Calculated properties

According to PBE, cubic Ti2C has a mean atomic volume of 13.4 Å3/atom. According to PET-MAD-S 1.6+D3(BJ) (machine-learned potential), CsRbTiF6 (space group P3m1) has a mean atomic volume of 16.9 Å3/atom. At the PBEsol level, LaBr2Cl (space group Pm) shows a mean atomic volume of 28.7 Å3/atom. According to MACE-MPA-0+D3(BJ) (machine-learned potential), ordered Sb2S1.5Te1.5 (space group Cm) has a mean atomic volume of 27.6 Å3/atom. At the Stillinger-Weber (force field) level, zincblende CdS (space group F-43m) shows a mean atomic volume of 24.8 Å3/atom. Measurements on it find a volume of 24.81 Å³/atom (diffraction). At the SevenNet-l3i5 (machine-learned potential) level, ordered CdS0.4Se0.2Te0.4 (space group R3m) shows a mean atomic volume of 30.7 Å3/atom. At the r2SCAN level, Ga3AsSb2 (space group I-4m2) shows a mean atomic volume of 26.8 Å3/atom. At the PET-OMAD-S (machine-learned potential) level, ScZr2C3 (space group I4/mmm) shows a mean atomic volume of 12.6 Å3/atom. At the PBEsol level, PtNiGe2 (space group Pmn21) shows a mean atomic volume of 14.7 Å3/atom. At the PBEsol level, alpha-cristobalite SiO2 (space group P41212) shows a mean atomic volume of 14.6 Å3/atom. In the lab, it shows a volume of 14.27 Å³/atom (diffraction). At the SevenNet-0 (machine-learned potential) level, beta-SbO2 (space group C2/c) shows a mean atomic volume of 13.7 Å3/atom. When SbO2 (C2/c) is measured, the volume is 12.66 Å³/atom (diffraction). At the PBEsol level, cotunnite (PbCl2) shows a mean atomic volume of 25.5 Å3/atom. As measured, it has a volume of 25.91 Å³/atom (diffraction). At the PET-OMat-S (machine-learned potential) level, ordered In0.5Ga0.5As (space group P3m1) shows a mean atomic volume of 26.8 Å3/atom. At the r2SCAN level, ordered PbTe0.5Se0.5 (space group P4/mmm) shows a mean atomic volume of 32.3 Å3/atom. According to PBE, cubic antiperovskite Ca3NAs has a mean atomic volume of 21.7 Å3/atom. In experiments on Ca3NAs (Pnma), the volume is 21.54 Å³/atom (diffraction). According to PBEsol, Be2Mn (space group P63/mmc) has a mean atomic volume of 8.2 Å3/atom.